Calculated properties

* CoGa4Th(110) in Cmcm, No. 63, 11.9-Å-thick slab: MACE-MPA-0 (machine-learned potential) surface energy 1.23 J/m²
* BiSb3Se3Te3 in Cm, No. 8: PBEsol+D3 theoretical band gap 0.16 eV
* Al2As4GaIn3P2 in P1, No. 1: PBEsol volume 24.4 Å³ per atom
* hafnium dioxide (HfO2) in P-3m1, No. 164, neutral hafnium self-interstitial, 27-atom host supercell: r2SCAN+D3(BJ) largest shift of a host atom 2.126 Å
* AsO5Ta in P4/nmm, No. 129: PBE (remark: doubtful) mean distance to the nearest neighbour 1.755 Å, lattice constant c 3.983 Å
* Mg2SeTe in Pmn21, No. 31: PBEsol volume 29.5 Å³ per atom
* Cu5Mg3(010) in Amm2, No. 38, 12.0-Å-thick slab: PBE (remark: doubtful: the k-mesh, or the interpolation on it, may be too coarse) density of states within about 0.2 eV of the Fermi level 0.376 states/eV per atom
* AlN3ScY(11-20) in P3m1, No. 156, 9.5-Å-thick slab: PBEsol electron affinity 2.30 eV
* niobium monoarsenide (NbAs) in I41md, No. 109, (100) face, 3.4-Å-thick slab: AM05 (remark: doubtful: it includes the strain energy of another functional's geometry) surface energy 1.95 J/m²
* Al3As2Sb in P3m1, No. 156, neutral hydrogen in an interstitial position, 24-atom host supercell: PBEsol largest shift of a host atom 0.300 Å
* Br3Cl3Ti2 in Cm, No. 8, 2D sheet, 1L: PBE+D3(BJ) energy of formation -1.50 eV per atom
* La2NiS4(100) in I4/mmm, No. 139, 11.7-Å-thick slab: PW91 work function 4.95 eV
* WC-type tantalum mononitride: r2SCAN theoretical band gap 0.00 eV [expt.: TaN (ε, hexagonal, P-62m): band gap = 0 eV (a metal, no gap)]
* MoS4Se2W2 in Cm, No. 8: LDA theoretical smallest direct gap 1.446 eV
* lanthanum nickel borocarbide (LaNi2B2C) in I4/mmm, No. 139, neutral nickel-on-boron antisite defect, 30-site supercell, all Δμ = 0 relative to the elemental phases: PET-OMat-S (machine-learned potential) defect formation energy 1.77 eV
* ruthenium disulphide (RuS2) in Pnnm, No. 58, (001) face, 19.8-Å-thick slab: PET-OMAD-S (machine-learned potential) surface energy 1.60 J/m²
* β-Sn3N4 in P63/m, (0001) surface, 3.5 Å film: PBE+D3 ionization potential 6.05 eV [expt.: Sn3N4 (Fd-3m): ionisation energy = 5.9 eV (film)]
* Pb3Se5Sn2 in C2/m, No. 12: r2SCAN theoretical band gap 0.18 eV
* Mo4SSe7 in P3m1, neutral Se-on-Mo antisite (site 4 of 4), 36-atom cell: r2SCAN+D3(BJ) (remark: doubtful) net spin moment of the cell 0.374 μB, largest spin moment on one atom 0.157 μB
* WMoSi4 in Cmme: PET-OMAD-S (machine-learned potential) (remark: without LO-TO splitting) top optical phonon 420 cm⁻¹
* nickel cobalt sulphide (NiCo2S4) in I41/amd, No. 141, neutral sulfur-on-cobalt antisite defect, 28-site supercell, all Δμ = 0 relative to the elemental phases: PBEsol defect formation energy 2.44 eV
* CrB-type calcium monosilicide(001), 9.7-Å-thick slab: r2SCAN (remark: doubtful: it includes the strain energy of another functional's geometry) surface energy 0.80 J/m²
* N4NbTi3(110) in P4/mmm, No. 123, 8.6-Å-thick slab: PBE mean distance to the nearest neighbour 2.073 Å, distance between the film's outermost nuclei 6.939 Å, shortest distance between two atoms 1.979 Å
* BeS2Sn in Cm, No. 8, 2D sheet, N = 3 layers: PBE+D3(BJ) mean distance to the nearest neighbour 2.207 Å, height between the outermost atoms 11.74 Å, mean spacing of the layers 4.460 Å